Computed values

double perovskite Ba2FeMoO6 [Fm-3m]
functional: MACE-MPA-0 (machine-learned potential)
atomic volume: 13.8 A^3/atom
experiment: volume 13.13 Å³/atom (diffraction)

WMo intermetallic [R-3m, no. 166]
functional: DFT-LDA
atomic volume: 15.7 A^3/atom

La3Mn5TiO14 [P321]
functional: PBE+U
atomic volume: 13.8 A^3/atom

CsBrF6 [R-3, no. 148]
functional: GGA-PBEsol
atomic volume: 18.3 A^3/atom
experiment: volume 17.48 Å³/atom (diffraction)

La2PtTiO6 (lanthanum platinum titanium oxide) [P4/mmm, no. 123], at 6 gigapascals
functional: GGA-PBEsol
atomic volume: 12.2 A^3/atom

MnSe [P4/nmm]
functional: DFT-LDA
atomic volume: 17.3 A^3/atom
experiment: MnSe (P63mc): volume 24.70 Å³/atom (diffraction)

Cs2PbGeI6 [P4/mmm, no. 123], at 1.5 gigapascals
functional: PET-OMAD-S (machine-learned potential)
atomic volume: 41.4 A^3/atom

B4NPAs2 [R3m, no. 160]
functional: GFN1-xTB (tight binding)
atomic volume: 11.1 A^3/atom

Bi [P4/nmm, no. 129], at 2 gigapascals
functional: MACE-MPA-0 (machine-learned potential)
atomic volume: 33.1 A^3/atom
experiment: Bi (R-3m) at ambient pressure: volume 35.07 Å³/atom (78 K, diffraction)

Ba2ZrTiO6 (barium zirconium titanium oxide) [Fm-3m, no. 225], at 5 gigapascals
functional: r²SCAN
atomic volume: 13.4 A^3/atom

SnSb2Te4 [I-4m2, no. 119]
functional: GGA-PBEsol
atomic volume: 32.6 A^3/atom
experiment: SnSb2Te4 (R-3m): volume 31.94 Å³/atom (diffraction)

MgV2F10 (magnesium vanadium fluoride) [C2/m, no. 12]
functional: PBE+U
atomic volume: 14.4 A^3/atom

TiO2-B, uniaxial strain ε = +1.2% along [010]
functional: DFT-LDA
atomic volume: 11.6 A^3/atom
experiment: unstrained TiO2 (P42/mnm): volume 10.41 Å³/atom (diffraction)

hexagonal CdS
functional: BLYP
atomic volume: 27.5 A^3/atom
experiment: volume 25.12 Å³/atom (diffraction)

Sc2GaN3 (scandium gallium nitride) [P-3m1, no. 164]
functional: DFT-LDA
atomic volume: 10.4 A^3/atom

Mo3ReS5Se3 [P3m1, no. 156], uniaxial strain ε = +2.4% along [11-20]
functional: rev-vdW-DF2
atomic volume: 18.9 A^3/atom

Pt3In3Sn2 intermetallic [Pmm2, no. 25], (100) biaxial strain, ε = -1%
functional: GGA-PBE
remark: doubtful: the k-mesh, or the interpolation on it, may be too coarse
atomic volume: 22.9 A^3/atom

CrO3 (chromium oxide) [Ama2, no. 40]
functional: PET-MAD-S 1.6+D3(BJ) (machine-learned potential)
atomic volume: 13.9 A^3/atom
experiment: volume 14.71 Å³/atom (diffraction)

Fe3PtNi2 intermetallic [C2/m, no. 12], (001) biaxial strain, ε = +2%
functional: EAM (force field)
atomic volume: 11.5 A^3/atom

Li2HfMoO6 (lithium hafnium molybdenum oxide) [C2, no. 5], (010) biaxial strain, ε = -2.4%
functional: GGA-PBE
atomic volume: 12.1 A^3/atom

zincblende BeS [F-43m, no. 216]
functional: SCAN
atomic volume: 14.3 A^3/atom

Th3Si2 (thorium silicide) [P4/mbm, no. 127], (100) biaxial strain, ε = +2%
functional: r²SCAN
atomic volume: 26.4 A^3/atom
experiment: unstrained Th3Si2 (P4/mbm): volume 25.50 Å³/atom (diffraction)

InAlPSb [R3m, no. 160], (0001) biaxial strain, ε = -1%
functional: SevenNet-l3i5 (machine-learned potential)
atomic volume: 28.1 A^3/atom

Sr2ZrTiO6 [Fm-3m]
functional: GGA-PBEsol
atomic volume: 12.9 A^3/atom